{"compound": "O4 Si1 Sn1", "space_group": "P2", "system": "+0.75% uniaxial strain along [010]", "method": "HSE06@PBE", "calculated lowest direct bandgap [eV]": 4.560}
{"compound": "Ge1 Hf1 O8 Si2", "space_group": "R3m", "method": "MACE-MPA-0 (machine-learned potential)", "formation energy [eV/atom]": -2.73}
{"compound": "Ca1 Ga1", "space_group": "Cmcm", "method": "LDA", "N(E) within ~0.2 eV of EF [states/eV per atom]": 0.545}
{"compound": "O2 Sn1 Zn1", "space_group": "Imma", "method": "LDA", "calculated lowest direct bandgap [eV]": 1.595}
{"compound": "SnPtS2Se2", "system": "sheet, +2% uniaxial strain in its plane, at right angles to a shortest lattice vector, other dimensions held", "method": "PBEsol", "calculated lowest direct bandgap [eV]": 1.322}
{"compound": "trigonal platinum dibismuthide", "space_group": "P31m", "system": "-3% biaxial strain in the (0001) plane", "method": "LDA", "mean in-plane stress σ∥ (positive = tensile) [GPa]": -3.807}
{"compound": "S3 Se1 Ti2", "system": "two-dimensional (2D) nanosheet", "method": "r2SCAN", "remark": "doubtful", "N(E) within ~0.2 eV of EF [states/eV per atom]": 0.099}
{"compound": "Ru2 Si1", "space_group": "P6₃/mmc", "system": "at 6 GPa", "method": "r2SCAN", "cell parameter a [Å]": 4.129, "cell parameter along the c axis [Å]": 5.242, "mass density [g/cm³]": 9.881, "average distance from each atom to its closest neighbor [Å]": 2.463, "average first-shell bond length around the Ru site [Å]": 2.649, "experiment": "Ru2 Si1 (orthorhombic, Pnma) at ambient pressure: density 9.75 g/cm³"}
{"compound": "Rh₂S₃ (rhodium sesquisulfide)", "space_group": "R-3c", "system": "at 3 GPa", "method": "vdW-DF", "atomic volume [Å³/atom]": 17.2, "experiment": "Rh2S3 (Pbcn) at ambient pressure: volume 15.54 Å³/atom (diffraction)"}
{"compound": "Mo1 O5 Zr1", "space_group": "Pm", "system": "+1% biaxial strain in the (010) plane", "method": "PBEsol", "reciprocal of the direction-averaged inverse hole effective mass [m_e]": 1.898, "total energy per atom referenced to zero strain [meV atom⁻¹]": 2.302, "mean in-plane stress σ∥ (positive = tensile) [GPa]": 3.034}
{"compound": "Al4 Rh1 Ru3", "space_group": "P4/mmm", "system": "P4/mmm order with 50% unlike pairs", "method": "MACE-MPA-0 (machine-learned potential)", "atomic volume [Å³/atom]": 13.6}
{"compound": "InGa3O6", "space_group": "Cm", "system": "+3.6% biaxial strain in the (100) plane", "method": "PBE", "calculated lowest direct bandgap [eV]": 1.376, "experiment": "In0.5Ga1.5O3 (alloy, monoclinic beta-Ga2O3 type (dominant), C2/m): band gap 4.55 eV (film)"}
{"compound": "CuPt-ordered GaAlAs₂", "system": "+1.5% uniaxial strain along [0001]", "method": "r2SCAN", "reciprocal of the direction-averaged inverse hole effective mass [m_e]": 0.178, "total energy per atom referenced to zero strain [meV atom⁻¹]": 2.135, "applied uniaxial stress (σ > 0 for tension) [GPa]": 2.091}
{"compound": "NbFeSb (niobium iron antimonide)", "space_group": "F-43m", "method": "r2SCAN", "remark": "without LO-TO splitting", "highest optical phonon frequency at Γ [1/cm]": 266}
{"compound": "Se1 Te3 W2", "space_group": "P3m1", "method": "rev-vdW-DF2", "remark": "doubtful: it includes the strain energy of another functional's geometry", "formation energy [eV/atom]": -0.09}
{"compound": "Al1 Ga1 O3", "space_group": "Cm", "method": "MACE-MPA-0 (machine-learned potential)", "atomic volume [Å³/atom]": 10.3}
{"compound": "Ba1 O6 Sr1 Zr2", "space_group": "Fm-3m", "method": "LDA", "calculated E_gap [eV]": 3.25}
{"compound": "cubic perovskite lead zirconium oxide", "method": "PBE+rVV10L", "atomic volume [Å³/atom]": 14.5, "experiment": "PbZrO3 (Pbam): volume 14.27 Å³/atom (100 K, diffraction)"}
{"compound": "Ba2ZrSnO6", "space_group": "Fm-3m", "system": "at 5 GPa", "method": "B3LYP", "calculated lowest direct bandgap [eV]": 6.259, "experiment": "BaZr0.5Sn0.5O3 (alloy, Pm-3m) at ambient pressure: band gap 4.2 eV (UV-vis diffuse reflectance at room temperature)"}
{"compound": "Al4 Ca1 Ge4 Lu1", "space_group": "P2/m", "method": "r2SCAN", "N(E) within ~0.2 eV of EF [states/eV per atom]": 0.188}
{"compound": "Mo1 Pt2 S8 Sn1", "space_group": "C2/m", "method": "PBEsol", "total magnetic moment per atom [Bohr magnetons per atom]": 0.12}
{"compound": "Ge3Si3N8", "space_group": "C2", "method": "RPBE+D3", "remark": "doubtful", "reciprocal of the direction-averaged inverse hole effective mass [m_e]": 1.408}
{"compound": "cubic cesium trichlorostannate", "method": "RPBE", "incompressibility [GPa]": 19}
{"compound": "Cs2AuInBr6", "space_group": "I4/mmm", "system": "on the lattice of Cs2AgInBr6", "method": "HSE06", "calculated lowest direct bandgap [eV]": 1.643}